DFT results

When neutral N in an interstitial position in rhombohedral Al3PtLa2 (R-3m, rhombohedral) (24-atom cell, from the pure elements) is calculated with DFT (PBEsol), the ΔEf is -0.79 eV. When orthorhombic VTi3O8 (Immm, orthorhombic) is calculated with hybrid DFT (HSE06) (remark: doubtful: it includes the strain energy of another functional's geometry), the formation energy from the elements is -3.07 eV atom⁻¹. We ran hybrid DFT (HSE06) on neutral In on the La site in trigonal In3RhLa3Si2 (P31m, trigonal) (27-atom cell) (remark: doubtful: the average over energy may be far from the value at the Fermi level itself, and can even change the other way) and found that its density of states within about 0.4 eV of the Fermi energy is 0.303 states/eV per atom. We ran DFT (PBEsol) on tetragonal Ti2YS4I (P4/mmm, tetragonal) and found that its lowest zone-center optical phonon frequency (negative if imaginary) is 40.64 cm^-1. When monoclinic NbCa5O6 (C2/m, monoclinic) is calculated with DFT (PBEsol), the volume is 12.7 Å3/atom. We ran HISS on a neutral O interstitial in Ba2ScTaO6 (P4/mmm) (40-atom cell) and found that its calculated largest Eg near the Fermi energy is 5.128 eV and its calculated electronic gap between occupied and empty levels is 5.128 eV. Experiment gives undoped Ba2ScTaO6 (Fm-3m) a band gap of 4.66 eV (powder, diffuse reflectance). We ran DFT (PBEsol) on Nb substituting for Mo (site 2 of 3) in TiMo3Ga2C2 (P3m1) (1 in 12) and found that its density of states within about 0.4 eV of the Fermi energy is 0.494 states/eV per atom. We ran optB88-vdW on HfTiN2 (R-3m) and found that its density of states within about 0.2 eV of the Fermi energy is 0.405 states/eV per atom and its Fermi-surface average of vF is 6.206 10⁵ m/s. When the (100) surface of CaRu2GeAs (I4mm) (6.3 Å film) is calculated with SevenNet-l3i5 (machine-learned potential), the γ_surf is 1.51 J/m2. We ran hybrid DFT (HSE06) on orthorhombic RhTi2 (Cmcm, orthorhombic) and found that its density of states within about 0.2 eV of the Fermi energy is 0.552 states/eV per atom. We ran MS0 on orthorhombic AuMgO2 (Cmmm, orthorhombic) and found that its volume is 11.9 Å3/atom. When a sheet of Sn2PtS6 (C2/m) (1 layer) is calculated with HSE12s, the calculated min. direct gap is 2.852 eV. We ran r²SCAN+D3(BJ) on monoclinic VMo3Te2Se6 (Pm, monoclinic) and found that its average distance from Te to its 3 nearest neighbors is 2.704 Å. When the (110) surface of Hf4MoPd (P4/mmm) (4.7 Å film) is calculated with DFT (r2SCAN), the γ_surf is 1.85 J/m2. We ran PBEsol+D3 on the (010) surface of InGa4As4Sb (Imm2) (8.3 Å film) and found that its ionization energy is 4.62 eV. When a (101) slab of tetragonal AlCoTa4 (P4/mcc, tetragonal) (7.8 Å film) is calculated with HISS, the vacuum work function is 4.37 eV. When a (110) slab of tetragonal La2AsSb (P4/mmm, tetragonal) (9.4 Å film) is calculated with hybrid DFT (HSE06) (remark: doubtful: it includes the strain energy of another functional's geometry), the γ_surf is 0.53 J/m2. When a (001) slab of tetragonal Co4HfGe6 (I-42m, tetragonal) (8.5 Å film) is calculated with DFT (r2SCAN), the γ_surf is 1.33 J/m2. We ran HSE06+D3(BJ) on monoclinic Sb2AsTe2 (C2/m, monoclinic) (remark: doubtful: it includes the strain energy of another functional's geometry) and found that its formation energy from the elements is -0.03 eV atom⁻¹. We ran DFT (PBEsol) on Co substituting for vanadium in A15 PdV3 (Pm-3n, cubic) (1 in 24) and found that its density of states within about 0.4 eV of the Fermi energy is 1.300 states/eV per atom. When the (110) surface of CaMgLa2 (P4mm) (13.0 Å film) is calculated with r²SCAN+SOC, the vacuum work function is 2.85 eV. When tetragonal Al4CuRu (P4/mmm, tetragonal) is calculated with PET-OMAD-S (machine-learned potential), the volume is 16.1 Å3/atom. We ran hybrid DFT (HSE06) on the (010) surface of NaHClBr (Cm) (4.4 Å film) and found that its γ_surf is 0.09 J/m2. We ran PBEsol+DMFT on Bi substituting for vanadium in rhombohedral VZr3N4 (R-3m, rhombohedral) (1 in 4) and found that its max. long-lived d moment (PM state) is 2.239 μ_B and its largest instantaneous d-shell moment m_inst is 2.603 μ_B. When Sr substituting for Ca in scheelite-type calcium molybdate (I41/a, tetragonal) (25% Sr) is calculated with DD-PBE0, the calculated largest Eg near the Fermi energy is 6.149 eV and the calculated electronic gap between occupied and empty levels is 6.149 eV. In the lab, undoped CaMoO4 (tetragonal scheelite, I41/a) shows a band gap of 3.79 eV (powder, UV-vis diffuse reflectance). When P substituting for S (2-fold site) in monoclinic ZrTl4S4 (C2/m, monoclinic) (1 in 12) is calculated with DFT (LDA) (remark: doubtful: it includes the strain energy of another functional's geometry), the substitution energy is 2.23 eV. We ran SevenNet-l3i5 (machine-learned potential) on In2Ga3Al3N8 (R3m) and found that its elastic stiffness constant C44 is 85.49 GPa and its polycrystalline Poisson's ratio ν (Hill average) is 0.317. We ran hybrid DFT (HSE06) on a (10-10) slab of hexagonal Cu3Ti2Si (P63/mmc, hexagonal) (8.4 Å film) (remark: doubtful) and found that its vacuum work function is 3.86 eV. We ran LAK on tetragonal In2Mg2Co (P4/mmm, tetragonal) and found that its formation energy from the elements is 0.28 eV atom⁻¹. We ran TPSS on Ru2Ge3 (P-4c2) and found that its calculated largest Eg near the Fermi energy is 0.344 eV and its calculated electronic gap between occupied and empty levels is 0.344 eV. In the lab, Ru2Ge3 (P-4c2) shows a band gap of 0.34 eV (tetragonal (high-temperature), high-temperature phase, from resistivity, resistivity vs temperature). We ran DFT (r2SCAN) on Ca2GeP2 (Cmc21) and found that its cell parameter a is 3.815 Å, its lattice parameter b is 19.00 Å, its unit-cell edge length c is 6.204 Å, its density ρ is 3.171 g cm⁻³, its mean NN distance is 2.592 Å and its min. internuclear distance is 2.357 Å. When a (010) slab of orthorhombic Sc4CP2 (Pbam, orthorhombic) (10.3 Å film) is calculated with r²SCAN+D3(BJ), the γ_surf is 1.96 J/m2.